* Ba₃Sr₂Sn₄O₁₃ [P4/mmm]: r2SCAN+rVV10 B_0 151 GPa
* CdGa3As3Te [P63mc]: r2SCAN meta-GGA B_0 59 GPa
* KC7Bi3 [P6/m]: r2SCAN+rVV10 B_0 57 GPa
* PaCo₄Te [R3m]: r2SCAN meta-GGA B_0 139 GPa
* Hf₂Ta₂Cu₂Ge₂Si₄SeS [P4/nmm]: r2SCAN meta-GGA B_0 112 GPa
* H₂Si₂C₂O [P3̄m1]: r2SCAN meta-GGA B_0 56 GPa
* Mo3B4 [Immm]: r2SCAN meta-GGA B_0 322 GPa
* Ni9IrGe2 [Cmmm]: r2SCAN meta-GGA B_0 214 GPa
* Ba₂MgGe₂O₇ [P4̄2₁m]: r2SCAN+rVV10 B_0 84 GPa
* AgCu₃Mo₂Te₈ [C2]: r2SCAN meta-GGA B_0 19 GPa
* Zn₃Ga₆Al₄Ge₃P₁₆ [P4̄3n]: r2SCAN+rVV10 B_0 89 GPa
* Sr₆Cd₂As₂Te₅ [R3̄m]: r2SCAN+rVV10 B_0 41 GPa
* Li₁₀Mg₃Zn₇N₁₀ [Pmn2₁]: r2SCAN meta-GGA B_0 121 GPa
* Lu2MgZrN4 [I4/mmm]: r2SCAN meta-GGA B_0 191 GPa
* Pt₁₅Zn₁₃Al₄ [P4mm]: r2SCAN meta-GGA B_0 186 GPa
* BaCd₂As₂ [I4/mmm]: r2SCAN+rVV10 B_0 50 GPa
* ScTiC [F-43m]: r2SCAN meta-GGA B_0 111 GPa
* CsSc₁₃Ti₆Se₁₀S₂₂ [P2/m]: DFT (PBEsol) B_0 20 GPa
* Nd₂ThPt₂ [R3̄]: r2SCAN meta-GGA B_0 80 GPa
* CuBe2AlO4 [P-3m1]: r2SCAN meta-GGA B_0 206 GPa
* Bi₃AsTe₃ [P2₁/m]: r2SCAN+rVV10 B_0 29 GPa
* Mg₂Sb₃I [C2/c]: r2SCAN+rVV10 B_0 28 GPa
* B2 NiGa: r2SCAN meta-GGA B_0 178 GPa
* KPa₃P₄ [R3̄m]: r2SCAN meta-GGA B_0 73 GPa
* AcTaO₄ [Pnma]: r2SCAN+rVV10 B_0 117 GPa
* LiBiTeSe [R3m]: r2SCAN+rVV10 B_0 35 GPa
* Cs9Rb10In(N3)20 [P1]: r2SCAN+rVV10 B_0 20 GPa
* Ca4Sn3Te7 [R-3m]: r2SCAN+rVV10 B_0 43 GPa
* BaGa₂Si₄Te₁₂ [I422]: DFT (PBEsol) B_0 15 GPa
* Hf₉SbTe₁₇ [P3m1]: r2SCAN meta-GGA B_0 21 GPa
* CrTaO₄ [I4₁md]: r2SCAN+U B_0 233 GPa [measured: CrTaO4 (alloy, P42/mnm): bulk modulus 181 GPa]
* NbMo₃Co₄Si₄ [Pm]: r2SCAN meta-GGA B_0 245 GPa